At the PET-OMat-S (machine-learned potential) level, TlRhSe2 in R-3m shows a K0 of 46 GPa. At the PET-OMat-S (machine-learned potential) level, CoAu4Ni2Cu in P4mm, No. 99 shows a K0 of 153 GPa. According to DFT-r2SCAN, W2AuSe4 in Fd-3m, No. 227 (remark: doubtful: the cells may be in different spin or electronic states, so their differences needn't come from the stated change) has a K0 of 107 GPa. According to PET-OMat-S (machine-learned potential), NiAuCo3In in P-6m2, No. 187 has a K0 of 146 GPa. According to MACE-MPA-0 (machine-learned potential), BaRhBiO6 in P-31m, No. 162 has a K0 of 69 GPa. At the DFT (LDA) level, ordered RbMg0.5Hg0.5F3 in Fm-3m, No. 225 shows a K0 of 78 GPa. At the MACE-MPA-0 (machine-learned potential) level, Fe5Co4Ni in P4/mmm, No. 123 shows a K0 of 198 GPa. At the GFN1-xTB (tight binding) level, In2GaAlP4 in P3m1 shows a K0 of 70 GPa. According to DFT-PBEsol, NaCl-type UAs has a K0 of 99 GPa. Experiment gives it a bulk modulus of 98 GPa (high-pressure X-ray diffraction). According to DFT-PBEsol, CsNa2PSe4 in I-42m, No. 121 has a K0 of 20 GPa. According to MACE-MPA-0 (machine-learned potential), PdNi2B in Cmcm, No. 63 has a K0 of 202 GPa. At the DFT-PBEsol level, RbZn2Br5 in C2, No. 5 shows a K0 of 9 GPa.